Simulation summary

| crystal | space group | system | experimental value | method | remark | result |
|---|---|---|---|---|---|---|
| α-ThSi2-type LaSi2 | - | substitutional In on the Si site, 1-in-20 replacement | - | LDA | - | DOS within ~0.4 eV of E_F 0.482 states/eV per atom |
| ZrTaC2 | P4/mmm | - | - | PBE | - | formation enthalpy -0.79 eV/atom |
| InAl2Sb3 (indium aluminum antimonide) | I-4m2, no. 119 | (100) face, 8.9 Å thick film | - | PBEsol | - | calculated band gap 0.64 eV |
| IrCo2Ag intermetallic | Pmmm, no. 47 | (110) face, 6.4 Å thick film | - | PBEsol | - | net magnetization 1.10 μ_B/atom |
| BPS4 | I222, no. 23 | neutral P-on-S antisite, +2.4% biaxial strain in the (001) plane, 36-atom supercell | undoped BPS4 (alloy, Ibam): band gap 3.3 eV (UV-vis-NIR spectroscopy) | r²SCAN0 | doubtful | calculated maximum gap around the Fermi energy 2.839 eV |
| TiTa3NbC5 (titanium tantalum niobium carbide) | Imm2, no. 44 | (010) face, 4.4 Å thick film | - | PBE | - | calculated band gap 0.00 eV |
| ordered Ba0.5Sr0.5Cl2 | P4/mmm, no. 123 | (101) face, 16.3 Å thick film | - | PBE | - | EA 1.89 eV |
| Ba2ZrNbO6 (barium zirconium niobium oxide) | P4/mmm, no. 123 | neutral missing O atom (next to 1 Nb and 1 Zr), vs. pure elements, 30 atoms/cell | - | PBEsol | - | ΔE_f 6.51 eV |
| PtAu intermetallic | P4/mmm, no. 123 | (101) face, 6.4 Å thick film | - | PBEsol | - | mean nearest-neighbour distance 2.691 Å; z_max − z_min of the slab's atomic positions 5.407 Å; shortest interatomic distance d_min 2.555 Å |
| C14 Laves phase Fe2Ta | - | - | - | PBEsol | doubtful | DOS within ~0.4 eV of E_F 1.271 states/eV per atom; spin polarisation in the vicinity of the Fermi level -0.23 %; highest spin moment of any atom 0.821 Bohr magnetons |
| RuIr2NiSi8 (ruthenium iridium nickel silicide) | Cmmm, no. 65 | - | - | PET-OMat-S (machine-learned potential) | - | Θ_D (elastic) 339.1 K |
| ordered Ga0.25Al0.75N | P-42m, no. 111 | substitutional Pb on the Ga site, biaxial ε_∥ = -3% on (001), doping level 1/4 | Ga0.25Al0.75N (alloy, wurtzite, P63mc): band gap 5.25 eV (film, 300 K, deep-UV photoluminescence) | HSEsol | - | calculated maximum gap around the Fermi energy 2.377 eV; calculated energy of the lowest unoccupied state relative to the highest occupied state 0.662 eV; cell spin magnetic moment 0.981 Bohr magnetons; highest spin moment of any atom 0.149 Bohr magnetons |
| epsilon-TaN | P-62m, no. 189 | (10-10) face, 7.5 Å thick film | - | LDA | - | surface energy γ 3.35 J m-2 |
| CdAs | Pbca | (010) surface, 3.9 Å film | - | HSE06@PBE | - | EA 3.53 eV |
| tetragonal GaAgS2 | - | (110) face, 4.1 Å thick film | bulk GaAgS2 (I-42d): band gap 2.73 eV | PBE0@PBE | - | calculated band gap 4.28 eV |
| ordered Hf0.5Ti0.5O2 | I4_1md, no. 109 | (110) face, 7.1 Å thick film | - | SCAN | - | EA 5.09 eV |
| GaInSSe | P3m1, no. 156 | neutral missing Se atom (next to 3 Ga), supercell size: 32 atoms | - | PBE+D3(BJ) | - | calculated maximum gap around the Fermi energy 0.444 eV; calculated energy of the lowest unoccupied state relative to the highest occupied state 0.444 eV |
| ordered Hf0.2Zr0.8Se2 | R-3m, no. 166 | - | - | PBEsol | - | DOS within ~0.4 eV of E_F 0.345 states/eV per atom |
| ZrN (zirconium nitride) | P-3m1, no. 164 | substitutional O on the N site, 1-in-18 replacement | - | MACE-MPA-0 (machine-learned potential) | - | energy of substitution -1.76 eV |
| Fe2O3 | R-3c | - | Fe2O3 (α, corundum, R-3c): ordered moment 5 μB (for Fe, approximate, neutron diffraction) | vdW-DF-cx | - | DOS within ~0.4 eV of E_F 0.729 states/eV per atom; spin polarisation in the vicinity of the Fermi level -80.96 %; highest spin moment of any atom 0.938 Bohr magnetons |
| In3Al2P3Sb2 | Cm, no. 8 | - | - | PBE | - | enthalpy of mixing ΔH_mix from the Cm end members In5P3Sb2 and Al5P3Sb2 12.06 meV/atom |
| LaCu2 intermetallic | P6/mmm, no. 191 | (11-20) face, 10.7 Å thick film | - | PBE+D4 | doubtful: it includes the strain energy of another functional's geometry | surface energy γ 1.46 J m-2 |
| NbW3B4 (niobium tungsten boride) | Amm2, no. 38 | - | - | PBE | - | lattice parameter a 6.210 Å; b 3.212 Å; c-axis lattice parameter 8.571 Å |
| CSiO4 | I4_1md, no. 109 | substitutional As on the O site (1-fold site), 1-in-16 replacement | - | r2SCAN | - | lattice parameter a 5.528 Å; c-axis lattice parameter 7.764 Å; mean shortest interatomic distance from the doping site 1.715 Å; relative change in volume per atom 4.525 % |
| rock-salt BaS | Fm-3m | (110) surface, 15.7 Å film | BaS (cubic, Fm-3m): ionisation energy 4.9 eV (298 K, photoelectric threshold) | HSE06 | - | ionisation energy 4.38 eV |
| ordered W0.5Mo0.5O3 | P4cc, no. 103 | substitutional N on the O site (next to 1 W), 1-in-24 replacement | - | PBEsol | - | highest spin moment of any atom 0.414 Bohr magnetons |
| TaCu intermetallic | R-3m, no. 166 | (11-20) face, 9.8 Å thick film | - | PBE | - | surface energy γ 1.88 J m-2 |
| GeSb2Se2Te2 | R3m | sheet, 2 layers | - | r2SCAN | doubtful | EA 4.57 eV |
| InAl2P2As | P3m1 | - | - | PBEsol | - | electron effective mass 0.34 m_0 |
| TaNb2VO8 (tantalum niobium vanadium oxide) | C222, no. 21 | - | - | PBEsol | - | average distance from Ta to its 6 nearest neighbors 1.992 Å |
| GaIn2P2As | Imm2, no. 44 | (010) face, 8.2 Å thick film | - | revPBE | - | ionisation energy 4.93 eV |
| beta-AlH3 | - | - | formation enthalpy -8.001 kJ/mol (powder, DSC) | PBEsol | - | formation enthalpy -0.02 eV/atom |